Simulation summary

Task: estimate the DFT-HSE06 result for LaAlSeS [Pm] (-0.8% biaxial strain in the (001) plane) (remark: without LO-TO splitting).
Answer: top zone-centre optical mode 332 cm^-1

Q: What does DFT (LDA) give for SnSi3 [Pmmn] (-1.5% biaxial strain in the (010) plane) (remark: without LO-TO splitting)?
A: The top zone-centre optical mode is 499 cm^-1.

Task: estimate the MACE-MPA-0 (machine-learned potential) result for NbPd4 [I4/m] (remark: without LO-TO splitting).
Answer: top zone-centre optical mode 184 cm^-1

Task: estimate the GAM result for Ni2AuAg [No. 225] (remark: without LO-TO splitting).
Answer: top zone-centre optical mode 213 cm^-1

Task: estimate the HSE06+D3(BJ) result for ordered Zr0.5Ti0.5Se2 [No. 10] (uniaxial [010] strain of -2%) (remark: without LO-TO splitting).
Answer: top zone-centre optical mode 317 cm^-1

Q: What does DFT-PBEsol give for Hf2PbGeO8 [No. 65] (remark: without LO-TO splitting)?
A: The top zone-centre optical mode is 756 cm^-1.

Q: What does DFT-r2SCAN give for Ga5As4Sb [I-4m2] (remark: without LO-TO splitting)?
A: The top zone-centre optical mode is 272 cm^-1.

Q: What does DFT-HSE06 give for PtNi [No. 166] (remark: without LO-TO splitting)?
A: The top zone-centre optical mode is 226 cm^-1.

Q: What does Stillinger-Weber (force field) give for Hg8S5Te3 [P3m1] (remark: without LO-TO splitting)?
A: The top zone-centre optical mode is 338 cm^-1.

Task: estimate the DFT-PBEsol result for Sn3Ge2C [I-4m2] (remark: without LO-TO splitting).
Answer: top zone-centre optical mode 438 cm^-1

Task: estimate the DFT-PBEsol result for LaRh2PtB [No. 123] (remark: without LO-TO splitting).
Answer: top zone-centre optical mode 551 cm^-1

Q: What does DFT-HSE06 give for CdZn3Hg2S5Se [No. 8] (+3.6% isotropic strain within the (001) plane) (remark: without LO-TO splitting)?
A: The top zone-centre optical mode is 303 cm^-1.

Q: What does EAM (force field) give for Ti2AuNiAl2 [P-6m2] (remark: without LO-TO splitting)?
A: The top zone-centre optical mode is 294 cm^-1.

Q: What does DFT-r2SCAN give for TiRu2RhAl2 [No. 65] (uniaxial [010] strain of -1.2%) (remark: without LO-TO splitting)?
A: The top zone-centre optical mode is 360 cm^-1.

Task: estimate the DFT-r2SCAN result for Cd3Mg2S4Te [R3m] (remark: without LO-TO splitting).
Answer: top zone-centre optical mode 378 cm^-1

Task: estimate the DFT-r2SCAN result for CoAg3C6N6 [No. 162] (remark: without LO-TO splitting).
Answer: top zone-centre optical mode 2266 cm^-1
In the lab, CoAg3C6N6 (P-31m) shows a highest zone-centre phonon of 2205 cm⁻¹ (80 K, Raman spectroscopy).

Q: What does DFT-r2SCAN give for SiGe [P-3m1] (remark: without LO-TO splitting)?
A: The top zone-centre optical mode is 490 cm^-1.
In the lab, Si0.5Ge0.5 (diamond-type random alloy, Fd-3m) shows a highest zone-centre phonon of 490 cm⁻¹ (film, 300 K, Raman scattering).

Q: What does DFT-PBEsol give for CoPt2 [No. 71] (lattice fixed to that of RhPt2) (remark: without LO-TO splitting)?
A: The top zone-centre optical mode is 164 cm^-1.

Task: estimate the optB88-vdW result for HgSnN2 [No. 122] (remark: without LO-TO splitting).
Answer: top zone-centre optical mode 599 cm^-1

Task: estimate the rVV10 result for Bi2S2Te [C2/m] (-1.5% uniaxial strain along [100]) (remark: doubtful: it relaxed to a cell whose proportions differ from the given one's by over 8%; without LO-TO splitting).
Answer: top zone-centre optical mode 228 cm^-1

Task: estimate the DFT-PBEsol result for KBi2NbO6 [C2/m] (remark: without LO-TO splitting).
Answer: top zone-centre optical mode 805 cm^-1

Task: estimate the DFT (LDA) result for ScInS2 [R-3m] (remark: without LO-TO splitting).
Answer: top zone-centre optical mode 325 cm^-1

Task: estimate the rVV10 result for Ti3S3Se2Te [No. 146] (under 1.5 GPa) (remark: without LO-TO splitting).
Answer: top zone-centre optical mode 346 cm^-1

Task: estimate the DFT-PBEsol result for 15R-silicon carbide (+1.6% isotropic strain within the (11-20) plane) (remark: without LO-TO splitting).
Answer: top zone-centre optical mode 890 cm^-1
Experiment gives unstrained SiC (15R, R3m) a highest zone-centre phonon of 965 cm⁻¹ (Raman).

Q: What does DFT-HSE06 give for BaSrGa4S4Se4 [C222] (at 4 GPa) (remark: without LO-TO splitting)?
A: The top zone-centre optical mode is 398 cm^-1.

Task: estimate the DFT-HSE06 result for Mg2HgZn5Te8 [No. 156] (remark: without LO-TO splitting).
Answer: top zone-centre optical mode 292 cm^-1

Task: estimate the DFT-HSE06 result for Ba3Al2MoO9 [P-3m1] (at 6 GPa) (remark: without LO-TO splitting).
Answer: top zone-centre optical mode 795 cm^-1

Task: estimate the DFT-PBEsol result for Ge5SSe3Te [No. 160] (under 3 GPa) (remark: without LO-TO splitting).
Answer: top zone-centre optical mode 242 cm^-1

Task: estimate the PET-OMat-S (machine-learned potential) result for BaTaP2 [R-3m] (remark: without LO-TO splitting).
Answer: top zone-centre optical mode 340 cm^-1

Task: estimate the DFT-PBEsol result for magnesium metagermanate [No. 155] (lattice fixed to that of MgSiO3) (remark: without LO-TO splitting).
Answer: top zone-centre optical mode 779 cm^-1
Experimentally, unstrained MgGeO3 (R-3) has a highest zone-centre phonon of 722 cm⁻¹ (powder, Raman and infrared spectroscopy).

Q: What does rVV10 give for vulcanite copper(II) telluride (+1.5% isotropic strain within the (001) plane) (remark: without LO-TO splitting)?
A: The top zone-centre optical mode is 184 cm^-1.

Task: estimate the DFT-PBEsol result for ScIn2AlN4 [No. 160] (remark: without LO-TO splitting).
Answer: top zone-centre optical mode 648 cm^-1